DFT (LDA) run on C [R-3m, No. 166], +1.2% biaxial strain in the (0001) plane finished: volume per atom = 9.1 Å^3/atom; vs lab value: unstrained C (Fd-3m): volume = 5.67 Å³/atom (323 K, diffraction)
PET-OMat-S (machine-learned potential) run on B2 RuAl [Pm-3m], -0.75% biaxial strain in the (111) plane finished: volume per atom = 13.4 Å^3/atom; vs lab value: unstrained RuAl (Pm-3m): volume = 13.39 Å³/atom (diffraction)
PET-OMat-S+D3(BJ) (machine-learned potential) run on AlBN2 [P-4m2] finished: volume per atom = 8.1 Å^3/atom
PET-OMAD-S (machine-learned potential) run on SnN3 [R-3m, No. 166] finished: volume per atom = 10.7 Å^3/atom
GFN1-xTB (tight binding) run on fcc Cu, +1.6% biaxial strain in the (001) plane finished: volume per atom = 14.1 Å^3/atom; vs lab value: unstrained Cu (Fm-3m): volume = 11.60 Å³/atom (diffraction)
DFT (r2SCAN) run on hcp Li [P63/mmc, No. 194] finished: volume per atom = 21.0 Å^3/atom; vs lab value: volume = 21.34 Å³/atom (78 K, diffraction)
DFT (PBEsol) run on zinc-blende ZnSe [F-43m, No. 216] finished: volume per atom = 22.3 Å^3/atom; vs lab value: volume = 22.55 Å³/atom (diffraction)
DFT (PBEsol) run on LiTi2 [I4/mmm, No. 139] finished: volume per atom = 17.7 Å^3/atom
DFT (LDA) run on zinc-blende SiGe, -0.8% biaxial strain in the (001) plane finished: volume per atom = 20.9 Å^3/atom
DFT (PBE) run on MgO [Fm-3m, No. 225], +2% biaxial strain in the (111) plane finished: volume per atom = 10.0 Å^3/atom; vs lab value: unstrained MgO (Fm-3m): volume = 9.34 Å³/atom (300 K, diffraction)
DFT (PBEsol) run on NbTa2TiGe4 [I-4m2, No. 119] finished: volume per atom = 17.4 Å^3/atom
AM05 run on YSeH [P-6m2, No. 187], +2.4% uniaxial strain along [11-20] finished: volume per atom = 16.4 Å^3/atom
DFT (r2SCAN) run on Al3Pt2 [P-3m1, No. 164] finished: volume per atom = 15.9 Å^3/atom
DFT (r2SCAN) run on Al [Fm-3m], -0.75% biaxial strain in the (001) plane (remark: doubtful: the k-mesh, or the interpolation on it, may be too coarse) finished: volume per atom = 15.7 Å^3/atom; vs lab value: unstrained Al (Fm-3m): volume = 16.41 Å³/atom (diffraction)
DFT (PBEsol) run on InCu2Hf [Fm-3m, No. 225] finished: volume per atom = 15.7 Å^3/atom
DFT (PBEsol) run on cubic RuSe2, at 4.5 GPa finished: volume per atom = 16.8 Å^3/atom; vs lab value: RuSe2 (Pa-3) at ambient pressure: volume = 17.42 Å³/atom (diffraction)
DFT (LDA) run on Ga4As3P [P-43m, No. 215] finished: volume per atom = 21.4 Å^3/atom
DFT (PBE) run on hexagonal TaB2 finished: volume per atom = 9.2 Å^3/atom; vs lab value: volume = 8.98 Å³/atom (diffraction)
optB86b-vdW run on face-centered cubic Zr finished: volume per atom = 22.6 Å^3/atom; vs lab value: Zr (Im-3m): volume = 23.72 Å³/atom (diffraction)
DFT (PBEsol) run on NiCu2Al [F-43m] finished: volume per atom = 11.5 Å^3/atom
DFT (r2SCAN) run on cubic SnMg2, +1.5% biaxial strain in the (001) plane finished: volume per atom = 26.3 Å^3/atom; vs lab value: unstrained SnMg2 (Fm-3m): volume = 25.73 Å³/atom (diffraction)
DFT (PBEsol) run on TiSiO4 [I-4m2, No. 119], +1.2% uniaxial strain along [110] finished: volume per atom = 10.1 Å^3/atom
DFT (r2SCAN) run on Ga2Au [Fm-3m, No. 225] finished: volume per atom = 18.9 Å^3/atom; vs lab value: volume = 18.57 Å³/atom (diffraction)
DFT (PBEsol) run on antifluorite K2Te finished: volume per atom = 44.3 Å^3/atom; vs lab value: volume = 45.15 Å³/atom (diffraction)
MS2 run on α-GaLiO2 finished: volume per atom = 9.0 Å^3/atom; vs lab value: GaLiO2 (Pna21): volume = 10.75 Å³/atom (diffraction)
WC run on zinc-blende ZnS [F-43m] finished: volume per atom = 19.2 Å^3/atom; vs lab value: volume = 20.51 Å³/atom (diffraction)
PET-OMat-S (machine-learned potential) run on GaYN2 [P3m1, No. 156], -2.25% biaxial strain in the (11-20) plane finished: volume per atom = 14.9 Å^3/atom
DFT (PBEsol) run on beta-Sn [I41/amd, No. 141], -1% biaxial strain in the (001) plane finished: volume per atom = 26.5 Å^3/atom; vs lab value: unstrained Sn (I41/amd): volume = 27.05 Å³/atom (diffraction)
DFT (r2SCAN) run on hexagonal diamond Si finished: volume per atom = 20.1 Å^3/atom; vs lab value: Si (Fd-3m): volume = 20.02 Å³/atom (298 K, diffraction)
DFT (PBEsol) run on PtLi [P-6m2, No. 187] finished: volume per atom = 13.5 Å^3/atom; vs lab value: volume = 13.62 Å³/atom (diffraction)
PET-OMAD-S (machine-learned potential) run on Rb [Im-3m, No. 229] finished: volume per atom = 84.5 Å^3/atom; vs lab value: volume = 88.37 Å³/atom (77 K, diffraction)
DFT (PBE) run on 211 MAX phase AlNb2C, at 4 GPa finished: volume per atom = 14.3 Å^3/atom